ordered In₀.₇₅Ga₀.₂₅Sb₀.₂₅As₀.₇₅ (Pmm2) was studied in MACE-MPA-0 (machine-learned potential), where its formation energy equals -0.22 eV/atom.
Within GFN1-xTB (tight binding), AlB₃N₄ (Imm2) (at 2 GPa) is found to have an average volume per atom of 10.2 Å3/atom.
Within vdW-DF, thortveitite-type Mn₂V₂O₇ (+1.2% uniaxial strain along [010]) is found to have a calculated energy gap of 0.60 eV. Experimentally, unstrained Mn2V2O7 (beta, monoclinic thortveitite-like, C2/m) has a band gap of 1.75 eV (powder, UV-vis diffuse reflectance).
Within PBE, AgSbSeTe (P3m1) is found to have a frequency of the lowest Γ-point optical mode (negative values denote imaginary frequencies) of 42.23 cm^-1.
Within SevenNet-l3i5 (machine-learned potential), CoPtNi₂Al₄ (I4/mmm) (-0.5% biaxial strain in the (001) plane) is found to have a strain energy E_s of 0.134 meV per atom and a half-trace of the in-plane stress tensor (compression negative) of -0.330 GPa.
Within WC, CuPt-type In₀.₅Ga₀.₅P (+0.5% uniaxial strain along [0001]) is found to have an electron effective mass m* of 0.07 mₑ. In experiments on In0.5Ga0.5P (partially ordered, R3m), the electron mass is 0.08 m_e (film, from linear shift of interface free-electron to acceptor line in GaAs/In0.5Ga0.5P heterostructure, magneto-photoluminescence).
Si (Ia-3) was studied in LDA, where its average volume per atom equals 18.0 Å3/atom. Experiment gives it a volume of 18.26 Å³/atom (diffraction).
Within HSEsol, NiAs-type CrTe (-3% biaxial strain in the (0001) plane) is found to have a magnetization M of 1.99 μ_B/atom. Experiment gives unstrained CrTe (P63/mmc) a saturation moment per atom of 1.2 μB (extrapolated to 0 K).
cubic CsPbBr3 (Pm-3m) (+3% uniaxial strain along [110]) was studied in LDA (remark: doubtful: the result may have an error that comes from the set-up or the analysis), where its electron effective mass m* equals 0.22 mₑ.
Y3Pd4 (R-3) (+3% uniaxial strain along [0001]) was studied in LDA, where its mean density of states in a window of roughly ±0.4 eV centred on E_F equals 0.517 states/eV per atom, its strain energy E_s equals 5.938 meV per atom and its axial stress under uniaxial loading (tensile positive) equals 3.171 GPa.
Within PBEsol, MnSbO3 (R3m) is found to have a magnetization M of 0.80 μ_B/atom.
LiMg₂Pt (Fm-3m) (-0.5% biaxial strain in the (001) plane) was studied in PET-OMAD-S (machine-learned potential) (remark: without LO-TO splitting), where its top zone-centre optical mode equals 362 cm^-1.
Within PET-OMat-S (machine-learned potential), ordered NaTa₀.₅Nb₀.₅N₂ (C2/m) is found to have a G_H of 89.50 GPa and an aggregate Young's modulus Y (VRH) of 218.1 GPa.
Within LDA, ordered In₀.₂₅Al₀.₇₅P₀.₅As₀.₅ (Pm) (+2.4% biaxial strain in the (001) plane) is found to have a m_h* (harmonic average over directions) of 0.175 mₑ.
luzonite Ga3AlAs4 (P-43m) was studied in HSE06+D3(BJ)-ATM, where its calculated energy gap equals 1.64 eV. In experiments on Ga0.75Al0.25As (alloy, F-43m), the band gap is 1.81 eV (film, 300 K, direct, reflectivity).
La₂NiZnS₆ (R-3) (at 4 GPa) was studied in PBEsol, where its electronic density of states at the Fermi level N(E_F) equals 0.459 states/eV per atom.